amorphous In-Ga-Zn oxide (In:Ga:Zn = 10:1:1), H atom (neighbours In at 1.92 Å (which has 5 O), In at 2.15 Å (4 O); nearest O at 2.70 and 2.76 Å) at an O vacancy holding one H (charge +1; as H on metal; the missing O was bonded to 2 In, 1 Ga and 1 Zn; nearest metals In at 2.1 Å, Zn at 2.2 Å, In at 2.2 Å, Ga at 2.4 Å and In at 3.6 Å)
functional: HSE06 on r2SCAN geometries
remark: such values missed their lab check, which had only other elements; a learned potential made the glass
quadrupole coupling C_Q of ²H: 0.030 MHz
field-gradient asymmetry η: 0.69

a-InGaZnO4 (cooling rate 3 K/ps), Ga atom (neighbours O at 1.80, 1.81, 1.85, 2.14 and 2.23 Å; nearest metal Ga at 3.05 Å; 2.61 Å from the defect) at interstitial H (charge +1; as a hydroxyl; nearest metals Ga at 2.3 Å, Ga at 2.6 Å, In at 2.8 Å, In at 3.1 Å and In at 3.1 Å)
functional: LAK ΔSCF on r2SCAN geometries
remark: not checked against measurements; a learned potential made the glass; without the cell's charged background, about 0.2 eV higher per unit of positive charge
core-level Ga 2p binding-energy shift (relative to its element's mean in the defect-free film): -0.23 eV

gaseous NH2, name: amino radical
functional: ωB97M-V without VV10//ωB97X-D3(BJ)
dipole moment: 1.80 D

bare cobalt(0001), reaction MoCp2H2 → MoH(C5H5)2* + H* (MoCp2H2 = bis(cyclopentadienyl)dihydridomolybdenum), 0.84 nm² cell, gas at 10 Pa
functional: transition-state theory on r2SCAN+rVV10
remark: this method missed its lab check on sticking probabilities; assumes that the H is carried off; crowded by its periodic images; the adsorbed molecule has a nearly broken bond
log10 of the net rate per site in s⁻¹, ignoring competing reactions (150 °C): 4.2
log10 of the net rate per site in s⁻¹, ignoring competing reactions (250 °C): 4.2
log10 of the net rate per site in s⁻¹, ignoring competing reactions (350 °C): 4.1
log10 of the net rate per site in s⁻¹, ignoring competing reactions (450 °C): 4.1

bilayer of α-In2Se3 (fourfold side down) on α-In2Se3 (fourfold side up) midway between AcBbA BcCaB and AcBbA CaAbC stacking, at +2% biaxial strain, sites lettered from the bottom, anions in capitals
functional: optB86b-vdW
remark: not checked against measurements; a layer's own planes slip at some shifts, so it may keep its form only by symmetry; sensitive to the choice of valence shells
energy relative to AcBbA BcCaB stacking: 24.16 meV per unit cell
interlayer spacing between the facing atomic planes: 3.149 Å

hexagonal Laves phase Ir2Mg
functional: r2SCAN
lattice constant a: 5.165 Å
lattice constant c: 8.394 Å
expt.: a = 5.169, c = 8.385 Å (diffraction)

methylated a-SiO2 (SiOCH model) with 2.8 Si-CH3 and 1.4 OH per nm², reaction O-H* + RuCpEt(CO)2 → O-Ru(C5H5)(CO)2* + C2H6 (RuCpEt(CO)2 = dicarbonyl(cyclopentadienyl)(ethyl)ruthenium) at a full inhibitor layer of bis(dimethylamino)dimethylsilane (bound by SiMe2(NMe2)2 + H* → SiC4H12N* + C2H7N; 0.7 per nm²), 1.45 nm² cell
functional: HSE06-D3(BJ)//r2SCAN+rVV10
remark: not checked against measurements; one patch of a glass that a learned potential made; the separated products may be too high; the slab may have a lower form
reaction energy (from the separated reactants to the separated products): 0.08 eV

Cu [Fm-3m, #225], pair of substitutional molybdenum (replacing copper) and interstitial hydrogen atoms, 108-site supercell, 1.87 Å apart, sharing 4 host neighbours, H beside 5 Cu
functional: PBEsol on rescaled r2SCAN geometries
remark: not checked against measurements
binding energy (positive if they attract): 0.198 eV

reaction Ru(Me-amd)2(CO)2(g) + 5 CH3CH(CH3)OH(g) → Ru(s) + 5 CH3C(CH3)O(g) + 2 CH2CO(g) + 2 N2(g) + 6 CH4(g), Me-amd: N,N'-dimethylacetamidinate
functional: rev-vdW-DF2
remark: this method missed its lab check, putting depositions too far uphill
electronic reaction energy: 1.62 eV
reaction free energy with each gas at 1 bar (200 °C): -5.92 eV
reaction free energy with each gas at 1 bar (300 °C): -7.27 eV
reaction free energy with each gas at 1 bar (400 °C): -8.62 eV

wurtzite BeO [P63mc, #186], La dopant on a Be site (La_Be)
functional: r2SCAN
remark: the spin is unsure; this charge state isn't settled
local moment on the La atom (charge 0, in its PAW sphere): 0.49 μB

CH2CH on the Sc/Si-terminated ScSi(010) surface (c < a < b setting)
functional: optB88-vdW//rev-vdW-DF2
remark: the same calculation in rev-vdW-DF2 missed its lab check
formation energy (against CH4(g) and H2(g)): 1.82 eV

gas-phase reaction Hf(OEt)4 + H2O → Hf(OH)(OEt)3 + EtOH
functional: PBE0-D3(BJ)
magnitude of the transition state's imaginary frequency: 789 cm-1
O-H distance in the transition state (breaking bond): 1.240 Å
Hf-O distance in the transition state (breaking bond): 2.166 Å
O-H distance in the transition state (forming bond): 1.165 Å
Hf-O distance in the transition state (forming bond): 2.204 Å

gas-phase dissociative attachment (e + Re(OH)4 → OH⁻ + Re(OH)3)
functional: ωB97M-V//ωB97X-D3(BJ)
remark: not checked against measurements
thermochemical threshold energy at 0 K: 1.67 eV

GaMgY [P-62m, #189], r2SCAN structure
functional: PBEsol + Boltzmann transport with a constant mean free path
remark: not checked against measurements
transverse orbital magnetoresistance Δρ/ρ (averaged over three axes, with field times mean free path at 100 T nm): 2.9 %
transverse orbital magnetoresistance Δρ/ρ (averaged over three axes, with field times mean free path at 1000 T nm): 120 %
longitudinal orbital magnetoresistance Δρ/ρ (averaged over three axes, with field times mean free path at 100 T nm): 0.79 %
longitudinal orbital magnetoresistance Δρ/ρ (averaged over three axes, with field times mean free path at 1000 T nm): 13 %

diamond cubic Si, F–vacancy complex (F_i–V_Si), in its lowest form at each charge
functional: DD-r2SCAN
relaxation volume (charge 0): -4.4 Å³
slope of the formation energy with tensile biaxial strain in the (001) plane (charge 0, minimum over orientations): -26 meV/%
slope of the formation energy with tensile biaxial strain in the (001) plane (charge 0, maximum over orientations): 154 meV/%
slope of the formation energy with tensile strain under uniaxial stress along [110] (charge 0, minimum over orientations): -36 meV/%
slope of the formation energy with tensile strain under uniaxial stress along [110] (charge 0, maximum over orientations): 176 meV/%

free-standing (0001) film of 6 cation layers cut from layered hexagonal (P63/mmc) ZnO, indexed on a 3.4 × 3.4 × 4.4 Å cell, bare
functional: one-shot HSE06 on r2SCAN+rVV10 orbitals and geometries
remark: this method missed its lab check; the k-mesh can miss a band edge
ionisation energy (from the bulk band edge, mean of both faces): 6.68 eV